{"formula": "w-AlN", "case": "+0.8% axial strain in the [11-20] direction", "xc": "MEAM (force field)", "volume [Å³ per atom]": 10.5, "experimental value": "unstrained AlN (P63mc): volume 10.43 Å³/atom (diffraction)"}